Calculated properties

We ran DFT-r2SCAN on trigonal Ca2LaS3 (P-3m1) and found that its lattice parameter a is 4.053 Å, its cell parameter along the c axis is 10.08 Å, its calculated density is 3.651 g/cc and its mean NN distance is 2.865 Å.
When trigonal Ga2B4As3Sb3 (P3m1) is calculated with DFT-r2SCAN (remark: without LO-TO splitting), the ω_max(Γ) is 657 cm^-1.
We ran AM05 on L12 Fe3Ge and found that its mean density of states in a window of roughly ±0.4 eV centred on EF is 0.964 states/eV per atom, its spin polarization near the Fermi level is -56.55 % and its maximum spin magnetic moment on a single atom is 2.103 μ_B. Experiment gives it an ordered moment of 2.2 μB (for Fe, magnetization and Mossbauer spectroscopy).
When orthorhombic chromium tetraboride (CrB4) (Immm) (under biaxial strain of -0.8% in the (001) plane) is calculated with PET-OMAD-S (machine-learned potential), the mean atomic volume is 7.2 Å³ per atom. In the lab, unstrained CrB4 (Immm) shows a volume of 7.48 Å³/atom (293 K, diffraction).
We ran DFT-r2SCAN on tetragonal Ta2Ru (P4/mmm) and found that its mean atomic volume is 16.5 Å³ per atom.
We ran DFT (LDA) on monoclinic Ni3Sn4 (C2/m) (at a pressure of 20 GPa) and found that its mean atomic volume is 15.0 Å³ per atom. In experiments on Ni3Sn4 (C2/m) at ambient pressure, the volume is 17.86 Å³/atom (diffraction).
When trigonal Zr2Pd4ZnAl (P-3m1) is calculated with r2SCAN+rVV10, the mean density of states in a window of roughly ±0.2 eV centred on EF is 0.613 states/eV per atom.
When cubic Co3Ni (Pm-3m) (at a pressure of 3 GPa) is calculated with DFT-r2SCAN, the mean density of states in a window of roughly ±0.2 eV centred on EF is 0.757 states/eV per atom, the average Fermi velocity is 3.773 10⁵ m/s, the spin polarization near the Fermi level is -67.49 % and the maximum spin magnetic moment on a single atom is 1.957 μ_B.
When orthorhombic Pb3SeTe2 (Immm) is calculated with TPSS (remark: doubtful: it includes the strain energy of another functional's geometry), the enthalpy of formation is -0.45 eV per atom.
We ran PET-OMat-S (machine-learned potential) on orthorhombic BaMgO2 (Pmma) (remark: doubtful: the cell and its end members may not have kept one structure) and found that its energy relative to the composition-weighted average of BaO and MgO in their P63/mmc forms is 503.7 meV atom⁻¹.
When Ra2Mg4Se5S (C2) is calculated with DFT-PBEsol, the εs is 15.4.
When AgZn2BO4 (I-42m) is calculated with DFT-PBEsol, the harmonic average of the effective mass of holes over crystal directions is 1.422 m₀, the GH is 44.47 GPa, the E_VRH is 122.3 GPa, the second-order elastic constant C11 is 236.3 GPa and the second-order elastic constant C12 is 164.3 GPa.
We ran DFT-PBEsol on Hg4CdSeTe4 (R3m) and found that its enthalpy of formation is -0.20 eV per atom.
We ran DFT-r2SCAN on CsRbThBaS4 (P2/m) and found that its electron effective mass is 0.67 m₀.
When orthorhombic CaGe (Cmcm) (under biaxial strain of +3% in the (001) plane) is calculated with DFT-r2SCAN, the d_max from Ge to its first coordination shell is 2.587 Å and the ε⊥ (normal to the (001) plane) is -1.374 %.
We ran MACE-MPA-0 (machine-learned potential) on monoclinic InAl3Sb2As2 (Cm) and found that its bulk modulus B is 53 GPa.